Computed values

* A15 Nb3Al [Pm-3n], at 3 GPa: AM05 near-Fermi-level density of states (DOS, window half-width ≈ 0.2 eV) 1.482 states/eV per atom
* ordered Na₀.₅Li₀.₅SnCl₃ [R3]: PBEsol ε(0) 17.1
* ZnCo₄Zr₂Y [R3̄m]: r2SCAN crystal density 7.566 g cm⁻³, average nearest-neighbor distance 2.604 angstrom, lattice constant a 4.439 angstrom, c-axis lattice parameter 22.09 angstrom, average Co-site bond length (14 nearest neighbors) 2.916 angstrom
* FrTlMnF5 [Pmmm]: r2SCAN+rVV10 volume 20.0 Å³ per atom
* SnMgP₂O₈ [C2/m], -0.5% biaxial strain in the (010) plane: HSE06+BSE exciton binding energy (lowest direct state) 0.707 eV, real part of the complex refractive index at 589 nm with excitonic effects 1.790
* Pb₃SiC [Cm]: MS-B86bl (remark: doubtful: it includes the strain energy of another functional's geometry) formation enthalpy 0.79 eV per atom
* ordered BaZnGe₀.₅Sn₀.₅ [P6̄m2], +1.5% uniaxial strain along [0001]: r2SCAN volume 30.0 Å³ per atom
* CuSnO2 [C2/m], -3% biaxial strain in the (010) plane: r2SCAN+D3(BJ) largest on-site spin moment 0.616 Bohr magnetons, strain-induced change in total energy 11.28 meV per atom, mean in-plane normal stress in the tension-positive convention -3.839 GPa
* SiH₃F [P2₁/c], +0.75% shear strain between [001] and [010]: HSE06+BSE exciton binding energy (lowest direct state) 2.458 eV, energy of the first bright exciton 5.294 eV, real part of the complex refractive index at 589 nm with excitonic effects 1.596
* Ti₃Rh₂Ni [P3̄m1]: PET-OMat-S (machine-learned potential) lowest zone-centre optic mode frequency (negative when imaginary) -122.8 cm⁻¹
* TiRuNiSi3 [R3m], on the lattice of WRuNiSi3: r2SCAN average nearest-neighbor distance 2.378 angstrom, average Ti-site bond length (10 nearest neighbors) 2.642 angstrom
* TeAsI [P2₁/m], +2.4% biaxial strain in the (100) plane: PET-OMat-S+D3(BJ) (machine-learned potential) volume 32.9 Å³ per atom
* TiWMoCo [Imm2], +1% uniaxial strain along [010]: PET-OMat-S (machine-learned potential) volume 14.8 Å³ per atom
* U3Si2C2 [I4/mmm]: PBEsol lattice constant a 3.606 angstrom, c-axis lattice parameter 16.52 angstrom, crystal density 12.28 g cm⁻³, average nearest-neighbor distance 2.105 angstrom; vs experiment: a = 3.574, c = 18.882 Å (single crystal, X-ray diffraction)
* LuHI₂ [P6₃/mmc], on the lattice of LaHI2: rev-vdW-DF2 electron band mass 0.74 m0
* ordered Sn₀.₅Si₀.₅N [Ima2], at 5 GPa: PBEsol volume 12.1 Å³ per atom
* PbLiNaK₂O₄ [Cm]: PBEsol formation enthalpy -1.35 eV per atom
* Co₃MnY₂ [R3̄m]: PET-OMat-S (machine-learned potential) lowest zone-centre optic mode frequency (negative when imaginary) 97.41 cm⁻¹
* MgMn₈Ta₃ [P3m1], on the lattice of Ta3Mn8Zn: PBEsol magnetization M 0.05 μ_B/atom
* AgCuPd₆Ca₈ [Fmm2], -3% biaxial strain in the (100) plane: r2SCAN maximum first-shell bond length around copper 2.513 angstrom, strain along the (100) plane normal 3.563 %
* SnMg₄Te₅ [Imm2]: PET-OMat-S (machine-learned potential) incompressibility 31 GPa
* HfCuNS [R3̄m]: r2SCAN lattice constant a 3.626 angstrom, c-axis lattice parameter 29.36 angstrom, crystal density 8.587 g cm⁻³, average nearest-neighbor distance 2.227 angstrom
* AlAg₂PbSe₄ [I222]: HSE06 near-Fermi-level density of states (DOS, window half-width ≈ 0.2 eV) 0.230 states/eV per atom
* SrCuO2 [Cmcm]: PBEsol magnetization M 0.04 μ_B/atom